DFT results

monoclinic AcAsO4 (P21/c), neutral missing oxygen atom (v_O), O-rich limit by r²SCAN => ΔEf 2.75 eV
Ba3CaTb8Pd4O20 (I4/m) by r²SCAN => mean atomic volume 13.8 Å^3/atom
Br–Si–NH–Si–CN surface dimer under +0.5% strain by GGA-PBE => sum of the strain and steric energies 0.70 eV per dimer, ionization energy EI 6.51 eV
cubic AlN doped with magnesium to a concentration of 10^16.4 cm⁻³ and annealed at 1400 °C after growth at 1400 °C, anion share 1 and a hydrogen pressure of 10^0 bar by our DFT code (r2SCAN) (remark: hydrogen from H2 or its compound with the anion, whichever gives it the lower chemical potential) => Fermi level EF at T = 300 K 0.288 eV, acceptor level above the valence band maximum 0.300 eV, log10 of the solid solubility limit in atoms/cm³ 19.07, thermodynamic supersaturation -1.71 eV
LaPt2Al2 (P4/nmm), (112) surface by RPBE => RPBE adsorption energy of C 2.41 eV, E_ads of CH3 (RPBE) 0.34 eV, RPBE adsorption energy difference ΔE_C − ΔE_CH3 2.07 eV
orthorhombic indium(I) chloride (InCl) (Cmcm) by a fit to the RPA's screening (on r2SCAN's bands) => screening wave vector 1.17 Å⁻¹
H in the W matrix with 100 ppm Hf solute at a temperature of 285 °C by PBE with harmonic solubility and trapping => log₁₀ of the apparent Sieverts' constant KS in mol/(m³·√Pa) -9.28
Na4O(SO4) (I-4) by G₀W₀@r2SCAN (without spin-orbit coupling, for such light atoms) => theoretical lowest direct G₀W₀ quasiparticle gap including SOC 4.34 eV, theoretical energy difference between the lowest direct and fundamental quasiparticle gaps (G₀W₀ including spin–orbit coupling) 0.00 eV
cubic InIrLa3 (Pm-3m) by GGA-PBE => net magnetic moment μ 0.00 Bohr magnetons per atom
hexagonal Al6La2Tb (P6/mmm) by BEEF-vdW => ΔEf -0.48 eV atom⁻¹
monoclinic Bi6NiRh(001) slab (C2/m) by RPBE => RPBE adsorption energy of C 4.15 eV, E_ads of CH3 (RPBE) 1.17 eV, RPBE adsorption energy difference ΔE_C − ΔE_CH3 2.98 eV
WS2:Ta ([Ta] = 10^20.54 cm⁻³, growth temperature 1100 °C, anion share 0.6) by HSE06 defect energies with mass action (remark: an upper limit) => log10 of the compensating charge concentration in cm⁻³ 12
beta-strontium bromide by an estimate of Eu²⁺'s light (r2SCAN+U ΔSCF and a learned potential's force constants, scaled to measurement) => estimated energy of the Eu(II) 5d → 4f emission transition 3.00 eV
tetragonal BiI4La3O4 (P4mm) by r²SCAN => net magnetic moment μ 0.00 Bohr magnetons per atom
monoclinic Cu2Pb3S8Si2 (C2) by r2SCAN+rVV10 => m*_DOS,e 1.08 m0, effective electron mass mn* in the direction of lowest mass 0.51 m0, heaviest principal electron mass 1.36 m0, interband spacing to the next-higher band at the electron band edge 0.71 eV, hole density-of-states effective mass 5.00 m0, smallest principal effective mass of holes 1.43 m0
MoSe2, doped with 10^20.7 cm⁻³ Nb, grown at 1100 °C with anion share 0.7 by VASP (PBEsol with hybrid band edges) => log₁₀ of the valence-band hole concentration in cm⁻³ 20.70, acceptor level above the valence band maximum 0.147 eV, log10 of the solid solubility limit in atoms/cm³ 20.77, thermodynamic supersaturation -0.0432 eV
crystal of CuGaO2 grown at anion share 0.8, copper share 1 and a temperature of 1100 °C, with magnesium doping of 10^20.65 per cm³ by our DFT code (r2SCAN) => log₁₀ of the valence-band hole concentration in cm⁻³ 20.27, log10 of the compensating charge concentration in cm⁻³ 15.92, thermodynamic supersaturation -0.544 eV
monoclinic IInO5 (C2/c) by HSE06+D3 => ΔEf -0.63 eV atom⁻¹
orthorhombic Hf2N2O (Iba2) by r²SCAN => D_calc 10.50 g/cm³, energy above the lowest-energy combination of other phases -13 meV atom⁻¹, energy of cohesion 7.50 eV atom⁻¹
cubic Al12Re(211) slab (Im-3) by r²SCAN => E_surf 1.29 J m-2
monoclinic AlLiMg2Se4 (Pc) by r²SCAN => mean atomic volume 24.7 Å^3/atom
trigonal Cd2Cl6Zn (P-31m) by HSE => theoretical band gap Eg 3.59 eV
Cr3AlB4 (Pmmm) by r²SCAN (remark: the magnetic order is undecided) => net magnetic moment μ 0.00 Bohr magnetons per atom
HfTi2 (P6/mmm) by r²SCAN => net magnetic moment μ 0.00 Bohr magnetons per atom
LiBO2 (I-42d) by HSE => theoretical band gap Eg 9.20 eV; vs experimental value: LiBO2 (P21/c): optical gap 7.56 eV (vacuum-UV transmission cutoff)
hexagonal Al3C3Nd (P63/mmc) by r²SCAN => D_calc 4.71 g/cm³, total DOS at the Fermi energy 0.05 per eV per atom
HoThAl6 (P-6m2) by r²SCAN (remark: 4f moments left out) => net magnetic moment μ 0.00 Bohr magnetons per atom
MgAs2O6 (C2/c) by GGA-PBEsol => mean atomic volume 12.9 Å^3/atom
orthorhombic LiNaTe (Pnma) by r²SCAN => mean atomic volume 24.5 Å^3/atom; vs experimental value: volume 25.07 Å³/atom (diffraction)
GaAs–GaP alloy (10% GaP) doped with Be to 10^15.4 cm⁻³ and grown at 800 °C at anion share 0.55 by our DFT code (r2SCAN) => log₁₀ of the valence-band hole concentration in cm⁻³ 15.40, thermodynamic supersaturation -1.71 eV
MoTe2, doped with 10^20.6 cm⁻³ Nb, grown at 800 °C with anion share 0.6 by VASP (PBEsol with hybrid band edges) => log₁₀ of the valence-band hole concentration in cm⁻³ 20.60, log10 of the solid solubility limit in atoms/cm³ 20.87, thermodynamic supersaturation -0.126 eV
Al2SeS (P2/m) by r2SCAN+D4 => mean atomic volume 23.6 Å^3/atom